Calculated properties

Lu₃PBi₂ in P-3m1, (0001)-plane biaxial strain: -2.25% by DFT-PBEsol -> average DOS within approximately ±0.2 eV of the Fermi level 0.280 states/eV per atom, strain energy 8.452 meV per atom, mean biaxial stress (tension positive) -2.306 GPa
WNbC₂ in Pmm2, +1% [100] uniaxial strain by DFT-r2SCAN -> average volume per atom 11.1 Å^3/atom
W₃HfN₂ in P4mm by rSCAN -> average DOS within approximately ±0.2 eV of the Fermi level 0.307 states/eV per atom
CdI2-type hafnium ditelluride, (0001)-plane biaxial strain: -3.6% by r²SCAN+D3(BJ) -> average DOS within approximately ±0.2 eV of the Fermi level 0.259 states/eV per atom, mean Fermi speed 5.313 10⁵ m/s, strain energy 25.47 meV per atom, mean biaxial stress (tension positive) -3.685 GPa
W4Te3Se5 in Cm by r²SCAN+D3(BJ) -> E_f -0.40 eV per atom
Rb2Sb2TeSe3 in P1 by DFT-HSE06 -> E_f -0.72 eV per atom
MgBa₂Se₂F₂ in P-4m2 by DFT-r2SCAN (remark: doubtful) -> directional harmonic mean hole mass ⟨1/mh*⟩⁻¹ 1.213 m₀
ordered Cs₀.₂₅Rb₀.₂₅K₀.₅Cl in P2/m by DFT-PBEsol -> Hill-averaged shear modulus GH 8.50 GPa, Young's modulus (Voigt–Reuss–Hill average) 21.83 GPa, median optical excitation energy 10.12 eV, polycrystalline Poisson's ratio ν (Hill average) 0.284, aggregate compressional wave velocity VP 3.254 km/s
Ge₆SSe₂Te₃ in C2/m by LAK (remark: doubtful: this method may have relaxed the cell to another structure than the given one) -> calculated minimum direct band gap 0.338 eV
IrCo₆Ge₄ in P3m1 by SevenNet-0 (machine-learned potential) -> second-order elastic constant C11 176.7 GPa, second-order elastic constant C12 155.6 GPa, second-order elastic constant C13 99.19 GPa, second-order elastic constant C33 166.0 GPa, second-order elastic constant C44 11.66 GPa
AgScTe2 in I-42d by DFT-HSE06 -> calculated electronic band gap 2.19 eV
TaS₂H in R3m by rMS-RPBEl (remark: doubtful) -> average electron effective mass 0.40 m₀
O1-nickel dioxide in P-3m1, +1.6% [1-100] uniaxial strain by HSE06+D3 -> unit-cell edge length a 2.791 Å, crystallographic density Dx 4.938 g/cm3, mean nearest-neighbor separation 1.848 Å, shortest center-to-vertex distance in the Ni coordination polyhedron 1.848 Å, longest Ni–neighbour distance in the first coordination sphere 1.858 Å, average transverse strain -0.374 %
C₁₄H₆Mn₂O₆ in P-1, at 1.5 GPa by PET-OMAD-S+D3(BJ) (machine-learned potential) -> average volume per atom 10.4 Å^3/atom; vs expt.: C14H6Mn2O6 (P-1) at ambient pressure: volume = 12.14 Å³/atom (150 K, diffraction)
In₂AgF₇ in R-3m, -1.5% [0001] uniaxial strain by PET-OMAD-S (machine-learned potential) -> strain energy 1.083 meV per atom, applied uniaxial stress (σ > 0 for tension) -1.750 GPa
ordered W₀.₅Mo₀.₅S₁.₅Te₀.₅, 2D sheet by DFT-PBEsol (remark: doubtful) -> E_vac − E_VBM 5.93 eV
Pb₂CaO₅ in P-1 by DFT-HSE06 -> calculated minimum direct band gap 1.678 eV, directional harmonic mean hole mass ⟨1/mh*⟩⁻¹ 1.499 m₀, median optical excitation energy 6.239 eV
NiCoV₂Si₂ in P-4m2, (001)-plane biaxial strain: -0.5% by DFT-PBEsol (remark: doubtful) -> total magnetic moment per atom 0.05 μB/atom
Sn₂Tl₄FeSc₂ in I4/mmm by DFT-PBEsol -> min. optical phonon freq. at Γ (imag. as negative) 24.43 cm^-1
Mo2Re2FeCoGa2 in P-4m2 by DFT-r2SCAN -> average DOS within approximately ±0.2 eV of the Fermi level 0.795 states/eV per atom, spin polarization near the Fermi level -7.42 %, largest atomic spin magnetic moment 2.538 μ_B
ordered GeMgS₀.₅Te₁.₅ in P4/mmm by DFT-r2SCAN -> average volume per atom 24.7 Å^3/atom
ordered SrSe₀.₂₅Te₀.₇₅ in Cmmm by DFT-HSE06 -> calculated minimum direct band gap 2.490 eV, directional harmonic mean hole mass ⟨1/mh*⟩⁻¹ 0.379 m₀
Au₃Ti in Pm-3m by BLYP -> average DOS within approximately ±0.2 eV of the Fermi level 2.227 states/eV per atom, mean Fermi speed 1.655 10⁵ m/s, largest atomic spin magnetic moment 0.000 μ_B
Ti2Al3InN6 in P1 by DFT-PBEsol (remark: doubtful: the gap is so narrow that the bands may be crossed or inverted) -> calculated minimum direct band gap 0.247 eV